Calculated properties

At the MACE-MPA-0 (machine-learned potential) level, wolframite-type GaNbO4 shows a heat of formation of -2.42 eV per atom.
According to HSE06, ordered Ba0.25Sr0.75InAs0.5P0.5 [Cm] (SL with (m, n) = (2, 2)) has an atomic volume of 31.1 A^3/atom.
According to r2SCAN, GaOs4 [I4/m] has a heat of formation of 0.23 eV per atom.
According to PBEsol, CCr2N [P-6m2] (SL with (m, n) = (1, 1)) has a 589 nm reflectivity of 65.75 %, a refractive index at a wavelength of 589 nm of 3.530, a refractive index at a wavelength of 193 nm of 2.266 and an extinction coefficient k at 193 nm of 2.520.
At the HSE06 level, Hf2IrPdSi2 [Pmc2_1] (SL with (m, n) = (1, 1)) shows an atomic volume of 15.8 A^3/atom.
According to SCAN, HfNi4Ag [F-43m] (remark: doubtful: it includes the strain energy of another functional's geometry) has a heat of formation of -0.33 eV per atom.
At the r2SCAN level, Fe2Ni5Pd5 [Pmma] (SL with (m, n) = (2, 2)) shows a magnetization M of 0.98 Bohr magnetons per atom.
At the PET-MAD-S 1.6 (machine-learned potential) level, ordered Zr0.5Ti0.5Ge2 [Amm2] shows an atomic volume of 17.1 A^3/atom.
At the TM level, Pb3Se2SnTe2 [Cm] (remark: doubtful: it includes the strain energy of another functional's geometry) shows a heat of formation of -0.43 eV per atom.
At the r2SCAN+D3(BJ) level, CaGaPd2Sr [C2] (SL with (m, n) = (1, 1)) shows an electronic density of states near the Fermi level (within about 0.4 eV) of 0.451 states/eV per atom.
At the HSE06 level, Si4TaTi [P2/c] (SL with (m, n) = (2, 2)) shows an atomic volume of 14.1 A^3/atom.
According to HSE06, Hf2ZnN [Cmcm] (remark: doubtful: it includes the strain energy of another functional's geometry) has a heat of formation of -1.02 eV per atom.
At the PBEsol level, Cl2Cu2IRb [P2_1/m] (remark: doubtful) shows a directional harmonic mean hole mass ⟨1/mh*⟩⁻¹ of 2.409 m0.
At the r2SCAN-L level, AgCuGaRuSc4 [R3m] (SL with (m, n) = (1, 1)) (remark: doubtful: it includes the strain energy of another functional's geometry) shows a heat of formation of -0.46 eV per atom.
At the r2SCAN level, ordered ReAl0.5Ga0.5Si [P4mm] (SL with (m, n) = (1, 1)) shows a crystallographic density Dx of 10.74 g/cc, an average nearest-neighbour interatomic distance of 2.568 Å, a unit-cell parameter a of 3.182 Å, a lattice constant c of 8.022 Å, an average distance between Ga and its 14 nearest neighbours of 2.825 Å and an average distance between Al and its 14 nearest neighbours of 2.821 Å.
According to r2SCAN, GaIr3Y2 [R-3m] has an electronic density of states near the Fermi level (within about 0.4 eV) of 0.589 states/eV per atom, an isotropic shear modulus μ (Hill approximation) of 66.58 GPa, an isotropic Young's modulus in the Voigt–Reuss–Hill (VRH) scheme of 177.3 GPa, an elastic stiffness c11 of 297.1 GPa, an elastic stiffness c12 of 105.2 GPa and an elastic stiffness c13 of 121.8 GPa.
At the r2SCAN level, CoNi4Ir7 [Cmmm] shows an atomic volume of 12.7 A^3/atom.
At the PET-OMat-S (machine-learned potential) level, PtMg3 [Pm-3m] shows an atomic volume of 18.0 A^3/atom. When PtMg3 (P63/mmc) is measured, the volume is 18.87 Å³/atom (diffraction).
According to LDA, Fe2GaGe [Fm-3m] has a magnetization M of 0.01 Bohr magnetons per atom.
According to WC, AlScTe3 [Imm2] (SL with (m, n) = (1, 1)) (remark: doubtful: it includes the strain energy of another functional's geometry) has a heat of formation of -0.58 eV per atom.
According to r2SCAN+D3(BJ), a nanosheet of AsCo2Te2 (bilayer, 180° twist, Te on top of Te) has an electronic density of states near the Fermi level (within about 0.2 eV) of 0.443 states/eV per atom and an interlayer binding energy of the bilayer of 0.312 J m-2.
At the r2SCAN level, VCoSiGe [P21/m] (2 + 2 superlattice) shows an electronic density of states near the Fermi level (within about 0.4 eV) of 0.691 states/eV per atom.
At the r2SCAN level, Zr2Rh [I4/mmm] shows an atomic volume of 19.3 A^3/atom.
According to HSE06, CuHf2Pd [Pmm2] (SL with (m, n) = (3, 3)) has a computed bandgap energy of 0.00 eV.
At the HISS level, AlCa2La2Zn2 [R3m] (SL with (m, n) = (4, 4)) shows a computed bandgap energy of 0.00 eV.
At the OFR2 level, ordered Hf0.5Zr0.5CuGa [P-3m1] (SL with (m, n) = (1, 1)) shows a computed bandgap energy of 0.00 eV.
According to HSE06, PdSe2 [Pa-3] has a computed bandgap energy of 0.00 eV. In experiments on PdSe2 (layered pentagonal, Pbca), the band gap is 0.49 eV (300 K, photoconductor spectral response).
According to r2SCAN, SrPd2GaSi [P4/nmm] has an electronic density of states near the Fermi level (within about 0.4 eV) of 0.535 states/eV per atom.
At the LDA level, GaGe2Y [P4/mmm] (remark: doubtful: it includes the strain energy of another functional's geometry) shows a heat of formation of -0.53 eV per atom.
According to PET-OMat-S (machine-learned potential), Ba2Co3Pb4Rh3 [P6/mmm] (SL with (m, n) = (2, 2)) has an atomic volume of 22.1 A^3/atom.
According to PET-OMAD-S (machine-learned potential), CuRu4 [C2/m] has a heat of formation of 0.22 eV per atom.
According to PBEsol, ordered Mo0.5W0.5PtPd [Pmm2] (SL with (m, n) = (1, 1)) has an atomic volume of 14.7 A^3/atom.